compound & space group & case & observed & method & remark & result \\
\hline
NbW & #65 & - & - & GGA-PBEsol & - & mean density of states in a window of roughly ±0.2 eV centred on E$_{F}$ 0.674 states/eV per atom; average electron speed at the Fermi level 7.025 10⁵ m/s \\
CoAg & #187 & (11$\bar{2}$0) surface plane, 8.0-Å-thick slab & - & GGA-PBEsol & - & mean density of states in a window of roughly ±0.2 eV centred on E$_{F}$ 1.113 states/eV per atom; spin polarisation of the electronic states near the Fermi level -59.67 %; max. atomic spin moment m$_{s}$ 1.793 μB \\
Al$_{3}$Ag & #221 & (111) surface plane, 9.3-Å-thick slab & - & GGA-PBE & - & work function 4.04 eV \\
Hf$_{3}$Zr$_{3}$C$_{4}$N$_{2}$ & #150 & - & - & revTPSS & - & mean density of states in a window of roughly ±0.4 eV centred on E$_{F}$ 0.299 states/eV per atom \\
AlBN$_{2}$ & #115 & Al-site Pb (Pb$_{Al}$), on 1 of 8 sublattice sites & - & PET-OMat-S (machine-learned potential) & - & substitution energy 7.46 eV \\
SnMgO$_{2}$ & #129 & (100) surface plane, 4.7-Å-thick slab & - & GGA-PBE & - & average nearest-neighbour interatomic distance 2.012 Å; geometric slab thickness excluding atomic radii 3.336 Å; closest atom–atom distance 1.859 Å \\
TaNiSi & F-43m & (110) surface, 6.0 Å film & - & WC & - & mean density of states in a window of roughly ±0.2 eV centred on E$_{F}$ 0.608 states/eV per atom \\
HfTiSi$_{4}$ & #22 & Hf-site Ta (Ta$_{Hf}$), on 1 of 6 sublattice sites & - & GGA-PBEsol & - & substitution energy -0.09 eV \\
ScInN2 & P4/mmm & - & - & SCAN & doubtful: it includes the strain energy of another functional's geometry & ΔH$_{f}$ -1.01 eV per atom \\
Ru2AlGe & P4/mmm & - & - & GGA-PBE & - & G$_{VRH}$ 99.88 GPa; VRH Young's modulus 259.1 GPa; mixing energy relative to RuGe and RuAl in the Pm$\bar{3}$m structure -31.51 meV atom⁻¹; Poisson's ratio (Hill) 0.297; polycrystalline P-wave velocity 6.129 km/s; shear sound speed (polycrystalline) 3.294 km/s \\
NaSbTe$_{2}$ & #166 & neutral Te on the Na site (Te$_{Na}$), pure-element reservoirs, 28-atom supercell & - & PW91 & doubtful: it includes the strain energy of another functional's geometry & formation energy E$_{f}$ 2.05 eV \\
β-Sn$_{3}$N$_{4}$ & #176 & (0001) surface plane, 5.2-Å-thick slab & - & GGA-PBEsol & - & work function 5.74 eV \\
ZnCl2 & R-3m & sheet, 1 layer & - & PBE+D3(BJ) & - & E$_{vac}$ − E$_{CBM}$ 3.24 eV \\
ScGaAl$_{2}$P$_{4}$ & #123 & - & - & r²SCAN & - & calculated E$_{gap}$ 0.00 eV \\
AuAlSe$_{2}$ & #31 & 2D sheet, 2-layer stack & - & PBE+D3 & - & ionization potential 4.86 eV \\
cuprite (Cu$_{2}$O) & - & (111) surface plane, 4.9-Å-thick slab & ionisation energy 5.62 eV (cuprite, simple cubic, (111) face, 300 K, photoemission with 6 eV laser light) & PBEsol+U & - & ionization potential 5.69 eV \\
HfZrO4 & P21 & - & - & GGA-PBEsol & - & frequency of the highest optical mode at Γ in the computed cell 753.8 1/cm \\
ZrSnSe$_{4}$ & #10 & 2D sheet, 2-layer stack & - & optB88-vdW & - & work function 6.11 eV \\
CuRh$_{2}$S$_{4}$ & #141 & neutral missing Cu atom (v$_{Cu}$), 28-atom simulation cell & - & GGA-PBE & doubtful & mean density of states in a window of roughly ±0.4 eV centred on E$_{F}$ 0.604 states/eV per atom \\
HfO2 & Pca21 & (100) surface, 7.8 Å film & - & PET-MAD-S 1.6 (machine-learned potential) & - & γ$_{surf}$ 1.49 J/m^2 \\
YInTe2Cl2 & Pc & - & - & PET-OMat-S+D3(BJ) (machine-learned potential) & without LO-TO splitting & highest optical phonon frequency at Γ 250 1/cm \\
LiSbTe$_{2}$ & #164 & - & - & GGA-PBE & - & cell volume per atom 29.2 A^3/atom \\
NiCuAl$_{2}$ & #123 & (110) surface plane, 6.2-Å-thick slab & - & DFT-LDA & - & work function 4.81 eV \\
TaWN2 & P3m1 & (11-20) surface, 4.5 Å film & - & DFT-LDA & doubtful: it includes the strain energy of another functional's geometry & γ$_{surf}$ 1.89 J/m^2 \\